When YPd2Ge2 in P4/nmm, No. 129 is calculated with SOGGA11, the D(E) averaged from about 0.2 eV below to about 0.2 eV above EF is 0.511 states/eV per atom.
We ran SCAN+rVV10 on PuSn3 in Pm-3m (remark: not the ground state) and found that its cell volume per atom is 24.6 Å^3/atom. As measured, it has a volume of 24.81 Å³/atom (diffraction).
We ran r2SCAN+D3(BJ) on C4H4O2 in P2_1, No. 4 ((001) in-plane biaxial strain of +2%) and found that its E_strain is 0.364 meV atom⁻¹ and its half-trace of the in-plane stress tensor (compression negative) is 0.279 GPa.
We ran TASK on GeCoSi in Pnma, No. 62 and found that its D(E) averaged from about 0.4 eV below to about 0.4 eV above EF is 0.483 states/eV per atom.
We ran r2SCAN on InScTl2Se4 in P2/m and found that its crystal density is 6.829 g/cm^3, its avg. NN distance rNN is 2.888 Å, its a is 6.983 Å, its unit-cell parameter b is 3.996 Å, its unit cell dimension c is 8.064 Å and its lattice angle β of the conventional cell is 107.1 °.
When Rb2SrCdSb2 in P-4m2, No. 115 is calculated with r2SCAN, the cell volume per atom is 39.2 Å^3/atom.
When α-germanium selenide (uniaxially strained by +1.5% along [010]) is calculated with r2SCAN (remark: doubtful), the directionally averaged hole effective mass (harmonic mean) is 0.394 m₀.
We ran HSE06 on Ti2N2Se in P-3m1, No. 164 and found that its bulk modulus is 173 GPa.
When Cd6SnO8 in Fm-3m, No. 225 (P = 2 GPa) is calculated with GW (G0W0 from r2SCAN), the calculated VBM–CBM gap is 1.11 eV.
We ran MACE-MPA-0 (machine-learned potential) on SnGe2Se3 in P2_1/m, No. 11 (remark: doubtful: it includes the strain energy of another functional's geometry) and found that its enthalpy of formation is -0.27 eV/atom.
We ran SevenNet-0 (machine-learned potential) on UAu2Ge2 in I4/mmm (remark: not the ground state; without LO-TO splitting) and found that its highest Γ-point phonon frequency is 300 cm-1.
When V2SnS4Se2 in P3m1, No. 156 is calculated with r2SCAN+rVV10, the D(E) averaged from about 0.2 eV below to about 0.2 eV above EF is 0.353 states/eV per atom, the spin polarisation in the vicinity of the Fermi level is 5.23 % and the maximum atom-resolved spin moment is 1.125 μB.
We ran PBEsol on AgCu3Al3 in I4mm and found that its calculated VBM–CBM gap is 0.00 eV.
When PbCdSnS3 in P3m1, No. 156 is calculated with MS0, the cell volume per atom is 23.8 Å^3/atom.
We ran LDA on C2H4N4 in P2_1/c, No. 14 (P = 1.5 GPa) and found that its calculated VBM–CBM gap is 4.71 eV.
We ran PBE0 on AlO (aluminum monoxide) in Imm2, No. 44 ((010) in-plane biaxial strain of -1%) and found that its calculated smallest direct gap is 3.963 eV.
When SrBr2 (strontium bromide) in R-3m, No. 166 is calculated with LDA, the calculated VBM–CBM gap is 3.99 eV.
When Fe3Sn in P63/mmc (+1% biaxial strain in the (10-10) plane, other dimensions held) is calculated with TM, the total magnetic moment per atom is 1.73 μ_B/atom. In the lab, unstrained Fe3Sn (P63/mmc) shows a saturation moment per atom of 1.7 μB (single crystal, 2 K, SQUID magnetometry).
When Co8Mn3AlGa4 in Pm-3m, No. 221 is calculated with LDA, the D(E) averaged from about 0.4 eV below to about 0.4 eV above EF is 0.749 states/eV per atom, the spin polarisation in the vicinity of the Fermi level is 53.33 % and the maximum atom-resolved spin moment is 2.589 μB.
When RbCrS2O8 in P-3, No. 147 is calculated with HSE06, the total magnetic moment per atom is 0.25 μ_B/atom. When it is measured, the saturation moment per atom is 0.25 μB (powder, 1.8 K, magnetisation against field).
When Ce2IrGe in P2_1/m, No. 11 (keeping the La2IrGe lattice) is calculated with rVV10+SOC, the D(E) averaged from about 0.2 eV below to about 0.2 eV above EF is 2.794 states/eV per atom, the maximum atom-resolved spin moment is 0.423 μB and the maximum magnitude of the site-projected orbital moment is 0.263 μB.
When V5Ir in Cmmm (at 2 GPa) is calculated with vdW-DF-C09, the D(E) averaged from about 0.2 eV below to about 0.2 eV above EF is 0.777 states/eV per atom.
When Ag2In2STe3 in C2 (at 6 GPa) is calculated with r2SCAN+D3(BJ), the calculated VBM–CBM gap is 1.04 eV.
When In2Al4As3P3 in P3m1 (+1.5% biaxial strain in the (0001) plane, other dimensions held) is calculated with PBEsol, the directionally averaged hole effective mass (harmonic mean) is 0.230 m₀, the E_strain is 5.494 meV atom⁻¹ and the half-trace of the in-plane stress tensor (compression negative) is 2.471 GPa.